Computed values

[r²SCAN] OsMg15Si16O48 (Cm): volume = 8 Å^3/atom
[r2SCAN+D4] uranium nitride bromide (R-3m): calculated bandgap = 0.0 eV
[r2SCAN+U] Ca2VO3 (C2/m): largest site-resolved magnetic moment = 2.25 μ_B, saturation magnetisation μ_0M_s = 0.00 T, energy change from FM to the most stable non-FM ordering = -89 meV per magnetic atom
[PBEsol] GaFeMn4 (C2/m): E_form = 0.0 eV/atom
[r²SCAN] Ba3Ge5 (Cmcm), (111) surface (remark: on (111), C next to Ba, O to Ba and Ge): dissociation barrier of adsorbed CO2 (r2SCAN) = 1.38 eV, r2SCAN transition-state energy for CO2 dissociation = -0.49 eV, r2SCAN dissociative adsorption energy of CO2 (adjacent fragments) = -0.80 eV
[r2SCAN, against HSE06's band edges] chalcopyrite silver indium sulfide, Mo on the Ag site: deepest defect transition level, from the nearer of the VBM and CBM = 0.43 eV, photon energy ħω_max at the maximum of the defect emission band = 0.84 eV, classical barrier for nonradiative carrier capture = 0.49 eV
[the study of a defect (r2SCAN+rVV10, against HSE06's band edges)] BaTeS3 (Pnma), Rb on the Ba site: formation energy of the defect with the Fermi level at mid-gap, under growth conditions that favour it = -0.24 eV, E_form (lowest-energy defect site, midgap E_F, growth conditions favouring the defect) = -0.24 eV
[the study of a defect (r2SCAN+rVV10, against HSE06's band edges)] tetradymite-type Bi2Te2Se, N in an interstitial position: formation energy of the defect with the Fermi level at mid-gap, under growth conditions that favour it = 3.67 eV, interstitial E_f at E_F = E_g/2 (elemental chemical potential) = 2.64 eV
[HSE06] ordered Mg0.4Cd0.6Se (Cmc21): net magnetization = 0.0 Bohr magnetons per atom
[r²SCAN] InCu2Mg6 (P-62m): modulus of rigidity (G) = 33 GPa, modulus of elasticity = 81 GPa
[r²SCAN] Ag3Pd2Sr (P6/mmm), neutral Pd vacancy: total magnetic moment difference (cell with one vacancy minus perfect cell) = 0.00 μ_B
[r²SCAN] Mg (P-6m2), no spin: volume = 23 Å^3/atom [measured: Mg (P63/mmc): volume 23.24 Å³/atom (diffraction)]
[r2SCAN+rVV10] RhLa4Te3 (P2/c) (remark: the magnetic order is undecided): net magnetization = 0.1 Bohr magnetons per atom
[r²SCAN] (110) chalcopyrite copper gallium diselenide surface: γ_surf = 0.4 J m-2
[r2SCAN+rVV10] PdNa2F5 (C2/c): volume = 14 Å^3/atom
[r²SCAN] In3SeS3 (I-43m): net magnetization = 0.0 Bohr magnetons per atom
[r²SCAN] Zr5Si2Bi2 (Cmce): B_0 = 108 GPa
[the study of doping limits (r2SCAN+rVV10, against HSE06's band edges)] arsenic triselenide (R-3m): n-type doping limit below the conduction band minimum = 0.72 eV, p-type doping limit relative to the valence band maximum = 0.27 eV
[r²SCAN] Mg16TiAl12 (I-43m): E_form = 0.0 eV/atom
[G₀W₀@r2SCAN] InZnAsTe (R3m), start: r²SCAN: minimum direct gap from r²SCAN-based G₀W₀ = 1.04 eV, energy difference between the lowest direct and fundamental quasiparticle gaps (G₀W₀, r²SCAN starting point) = 0.00 eV
[r²SCAN] BaLaGaO4 (P212121): electronic contribution to the dielectric constant from r2SCAN = 4.05
[r²SCAN] PtRu2 (I4/mmm): net magnetization = 0.0 Bohr magnetons per atom
[r²SCAN] Pt6PdLi (Fm-3m): volume = 15 Å^3/atom
[r²SCAN] BaLi2P2 (I4/mmm): E_form = -1.0 eV/atom
[HSE06 with spin-orbit coupling] indium phosphide: ΔE_valley (VBM, HSE06) = 0.000 meV, difference between the minimum direct gap and the fundamental gap (HSE06+SOC) = 0.00 eV
[r²SCAN] V2InO6 (C2/m): E_form = -2.4 eV/atom
[r²SCAN] TaAg3S4 (P-43m): B_0 = 24 GPa
[r2SCAN+rVV10] (102) Sn3AgK surface (I4mm): γ_surf = 0.6 J m-2
[the study of adsorption in BEEF-vdW (on RPBE's structures)] (100) β-zirconium surface: BEEF-vdW ensemble spread of the H* binding energy = 0.09 eV
[r²SCAN] (111) Nb2ScSi2 surface (P4/mbm): γ_surf = 2.3 J m-2
[r2SCAN+rVV10] Zn2GeSe4 (I-42m): calculated bandgap = 2.0 eV
[r2SCAN+rVV10] Ga2SbAs (I-42d): average surface energy of the equilibrium crystal shape = 0.774 J m-2, Wulff area fraction of the main facet family = 53 %, equilibrium crystal shape (ECS) flatness = 1, Wulff shape elongation = 1.03, Wulff crystal sphericity = 0.94, formation energy of a 5 nm nanoparticle = -0.151 eV/atom